First-principles data

crystal, space group, case, method, average volume per atom [Å3/atom], observed
Rb2NaP, P63/mmc, -1.5% biaxial strain in the (0001) plane, rSCAN, 33, -
Cu2Ga2SeSTe2, C2, -, AM05, 23, -
TaRuN2, Pmma, -, r2SCAN meta-GGA, 10, -
tetragonal Sr2Cu, "I4/mmm, #139", -, r2SCAN meta-GGA, 35, -
La2Ag2SiSn, P3m1, -, BEEF-vdW, 26, -
cubic Pd7Cu, "Fm-3m, #225", -, LAK, 16, -
tetragonal Ba2TlSbO6, "I4/m, #87", -, r2SCAN0+SOC, 15, -
orthorhombic Pb2SeTe, "Pmm2, #25", -, B3LYP, 35, -
tetragonal YGaAl2N4, "P-42m, #111", -, GGA-PBEsol, 12, -
GdAgTe2, P-421m, -, HSE06 hybrid DFT, 31, -
monoclinic Rh3P3I4Cl2, "Cm, #8", -, HSE06+D3(BJ), 23, -
orthorhombic HgMg3S2Se2, "Pmm2, #25", -, PET-OMat-S (machine-learned potential), 26, -
cubic TiNbVW, "F-43m, #216", under 1.5 GPa pressure, MACE-MPA-0 (machine-learned potential), 16, -
Na2LiTl2Br5, C2/m, -, r2SCAN+SOC, 30, -
tetragonal Hf2Nb2In, "I4/mmm, #139", -, rev-vdW-DF2, 20, -
rhombohedral CdInGaSiO6, "R3, #146", -, MACE-MPA-0 (machine-learned potential), 11, -
monoclinic MgZn2PBr3, "Pm, #6", -, r2SCAN meta-GGA, 27, -
rhombohedral Mg2Cu3P, "R-3m, #166", -, HSE06 hybrid DFT, 14, -
orthorhombic Sr5Se4Te, "Immm, #71", -, PET-OMat-S (machine-learned potential), 33, -
orthorhombic Ti2TaMo3, "Cmmm, #65", under uniaxial strain of +2% in the [100] direction, r2SCAN+SOC, 16, -
orthorhombic Lu2InGe, "Amm2, #38", -, r2SCAN meta-GGA, 24, -
tetragonal SnGe3, "I-42d, #122", -, GFN1-xTB (tight binding), 26, -
monoclinic InGaAl2Sb4, "Cm, #8", -, HSE06 hybrid DFT, 31, -
monoclinic ScBiO3, "C2/m, #12", -, r2SCAN meta-GGA, 14, ScBiO3 (C2): volume = 13.73 Å³/atom (diffraction)
monoclinic GaSbSe, "Pm, #6", -, PET-OMAD-S+D3(BJ) (machine-learned potential), 27, -
CdHgSe2, Cm, -1.5% biaxial strain in the (001) plane, Stillinger-Weber (force field), 27, -
cubic HfIn3N4, "Pm-3m, #221", (110) in-plane biaxial strain of +1.6%, GFN1-xTB (tight binding), 15, -
Sc2PN, P4/mmm, at 1.5 GPa, MS-PBEl, 15, -
monoclinic InAlBP3, "Cm, #8", -, r2SCAN meta-GGA, 19, -
tetragonal BaMgAl, "I4/mmm, #139", under uniaxial strain of +1% in the [110] direction, TM, 31, -
monoclinic Ta2Cu, "P21/m, #11", -, HISS, 16, -
TiNb5C3, R3, -, SevenNet-0 (machine-learned potential), 14, -